{"compound": "Ra2PdO3", "space_group": "Immm", "system": "point defect V_O[0] (next to 2 Pd), supercell size: 30 atoms", "method": "DFT (PBEsol)", "D(E) averaged from about 0.4 eV below to about 0.4 eV above E_F [states/eV per atom]": 0.391}
{"compound": "Ba2Ca2Ag4Te3SF4", "space_group": "I4mm", "method": "mBEEF", "remark": "doubtful: it includes the strain energy of another functional's geometry", "mixing energy relative to BaCaAg2Te2F2 and BaCaAg2S2F2 in the P4mm structure [meV per atom]": 19.11}
{"compound": "wurtz-stannite MgCu2SiSe4", "system": "point defect Mn_Cu, 1 in every 8 substituted", "method": "DFT (PBEsol)", "calculated widest gap in the density of states around E_F [eV]": 0.689, "calculated energy separation between the highest filled and lowest empty states [eV]": 0.000}
{"compound": "SrV2O6", "space_group": "C2/c", "system": "(001) slab, t_film = 11.2 Å", "method": "DFT (r2SCAN)", "calculated minimum direct band gap [eV]": 3.084}
{"compound": "Pd3NiCu2", "space_group": "P4/mmm", "method": "PET-OMat-S (machine-learned potential)", "enthalpy of formation [eV per atom]": -0.1}
{"compound": "MgZn6Te7", "space_group": "R3m", "system": "neutral Zn vacancy (site 5 of 6), 42-atom cell, from the pure elements", "method": "DFT (PBEsol)", "E_f [eV]": 2.2}
{"compound": "KAgCdS2", "space_group": "P2/c", "system": "neutral Cd vacancy, 30-atom cell, from the pure elements", "method": "DFT (r2SCAN)", "E_f [eV]": 2.8}
{"compound": "NbMo3S8", "space_group": "Cm", "method": "HSE12s", "calculated VBM–CBM gap [eV]": 0.0}
{"compound": "LaIrAs2", "space_group": "R-3m", "system": "(11-20) surface, 8.1 Å film", "method": "DFT (PBEsol)", "vacuum work function [eV]": 3.9}
{"compound": "ErCo2Si2", "space_group": "I4/mmm", "system": "point defect Al_Si, 25% Al doping", "method": "r2SCAN+SOC", "D(E) averaged from about 0.4 eV below to about 0.4 eV above E_F [states/eV per atom]": 0.821, "M_tot per cell [μ_B]": 5.968, "max. atomic spin moment m_s [μ_B]": 2.882, "max. abs. orbital moment on a single atom [μ_B]": 0.959}
{"compound": "RuSn2", "space_group": "I4/mcm", "system": "Ge substituting for Sn, 6.25% Ge", "method": "DFT (r2SCAN)", "D(E) averaged from about 0.4 eV below to about 0.4 eV above E_F [states/eV per atom]": 0.600}
{"compound": "FePdAl2", "space_group": "P4/mmm", "method": "SevenNet-l3i5 (machine-learned potential)", "polycrystalline shear modulus in the Voigt-Reuss-Hill approximation [GPa]": 77.43, "Hill-averaged Young's modulus [GPa]": 208.7, "C11 [GPa]": 320.2, "C12 [GPa]": 179.8, "C13 [GPa]": 195.8, "C33 [GPa]": 274.1}
{"compound": "Zn3Ta2O8", "space_group": "C2/c", "system": "point defect Pd_Ta, 1 in every 4 substituted", "method": "DFT (LDA)", "M_tot per cell [μ_B]": 1, "max. atomic spin moment m_s [μ_B]": 0.320}
{"compound": "TiTe", "space_group": "Pnma", "system": "(010) slab, t_film = 11.0 Å", "method": "DFT (r2SCAN)", "surface energy per unit area [J m-2]": 0.9}
{"compound": "Ta4FeRh", "system": "(101)-oriented slab, roughly 8 angstroms thick", "method": "DFT (LDA)", "D(E) averaged from about 0.2 eV below to about 0.2 eV above E_F [states/eV per atom]": 1.151}
{"compound": "Ti2Ge", "space_group": "I4/mcm", "system": "(101) slab, t_film = 11.7 Å", "method": "DFT (PBEsol)", "D(E) averaged from about 0.2 eV below to about 0.2 eV above E_F [states/eV per atom]": 0.798}
{"compound": "ZrTa2C3", "space_group": "I4/mmm", "system": "(001) surface, 20.3 Å film", "method": "DFT (LDA)", "vacuum work function [eV]": 4.1}
{"compound": "Ti3NbAl12", "space_group": "Im-3m", "method": "MACE-MPA-0 (machine-learned potential)", "V/N [A^3/atom]": 16}
{"compound": "MnCoGe", "space_group": "P63/mmc", "method": "hybrid DFT (HSE06)", "D(E) averaged from about 0.4 eV below to about 0.4 eV above E_F [states/eV per atom]": 0.255, "degree of spin polarisation around E_F [%]": -5.26, "max. atomic spin moment m_s [μ_B]": 3.762, "expt.": "ordered moment = 2.4 μB (hexagonal Ni2In-type, for Mn, NMR)"}
{"compound": "Sc3Ir2Sn", "space_group": "P4/mmm", "system": "(110) slab, t_film = 8.8 Å", "method": "DFT (LDA)", "D(E) averaged from about 0.2 eV below to about 0.2 eV above E_F [states/eV per atom]": 0.657}
{"compound": "MoI3", "space_group": "Pmmn", "system": "point defect Se_I (site 2 of 4), 1 in every 24 substituted", "method": "RS-DDH", "remark": "doubtful: the cell may not be fully relaxed", "max. atomic spin moment m_s [μ_B]": 2.299}
{"compound": "perovskite CaPbO3", "system": "(001) slab, t_film = 11.3 Å", "method": "r2SCAN+rVV10", "calculated VBM–CBM gap [eV]": 1.0}
{"compound": "ZnPSeS2", "system": "2D slab", "method": "DFT (r2SCAN)", "cell parameter a [Å]": 6.134, "unit-cell edge length b [Å]": 10.46, "out-of-plane distance between the outermost atoms [Å]": 3.443}
{"compound": "Ba3LaO4", "space_group": "P-1", "system": "point defect N_O (next to 4 Ba and 2 La), 1 in every 16 substituted", "method": "DFT (r2SCAN)", "cell parameter a [Å]": 3.817, "unit-cell edge length b [Å]": 6.679, "length of lattice vector c [Å]": 6.698, "average distance from the dopant site to its 6 nearest neighbors [Å]": 2.709, "volumetric strain based on volume per atom [%]": 0.812}
{"compound": "B1 YN", "system": "point defect In_Y, 1 in every 16 substituted", "method": "HISS", "calculated widest gap in the density of states around E_F [eV]": 1.908, "calculated energy separation between the highest filled and lowest empty states [eV]": 1.908, "expt.": "undoped YN (Fm-3m): band gap = 1.5 eV"}
{"compound": "HfNbNiGe2", "space_group": "C2/m", "system": "point defect Pt_Ni, 1 in every 6 substituted", "method": "TM", "D(E) averaged from about 0.4 eV below to about 0.4 eV above E_F [states/eV per atom]": 0.497}
{"compound": "Pd8ZnIn2", "space_group": "C2/m", "system": "(110) surface, 7.8 Å film", "method": "PET-OMat-S (machine-learned potential)", "surface energy per unit area [J m-2]": 1.3}
{"compound": "Y4IrAg3", "space_group": "P4/mmm", "system": "(110) slab, t_film = 4.9 Å", "method": "DFT (r2SCAN)", "surface energy per unit area [J m-2]": 1.0}
{"compound": "ZrCoSi", "space_group": "P21/m", "system": "(010) surface, 5.7 Å film", "method": "DFT (LDA)", "remark": "doubtful: it includes the strain energy of another functional's geometry", "surface energy per unit area [J m-2]": 2.8}
{"compound": "CoPdNi2Te6", "space_group": "R3", "method": "DFT (r2SCAN)", "remark": "doubtful: it relaxed to a cell whose proportions differ from the given one's by over 8%", "D(E) averaged from about 0.4 eV below to about 0.4 eV above E_F [states/eV per atom]": 0.599}
{"compound": "SrMg4Zn", "space_group": "Pmma", "system": "neutral Sr-on-Mg antisite (next to 8 Mg, 2 Sr and 2 Zn), 24-atom cell", "method": "DFT (r2SCAN)", "mean radial shift ⟨Δr⟩ of the defect's first neighbours (negative if inward) [Å]": 0.164, "largest atomic shift in the host crystal [Å]": 0.299}
{"compound": "NiWO4", "space_group": "C2/m", "system": "point defect Sb_Ni (site 2 of 2), 1 in every 4 substituted", "method": "PBEsol+DMFT", "maximum dynamically screened moment of a d shell in the paramagnetic state [μ_B]": 1.889, "largest instantaneous d-shell magnetic moment [μ_B]": 1.928}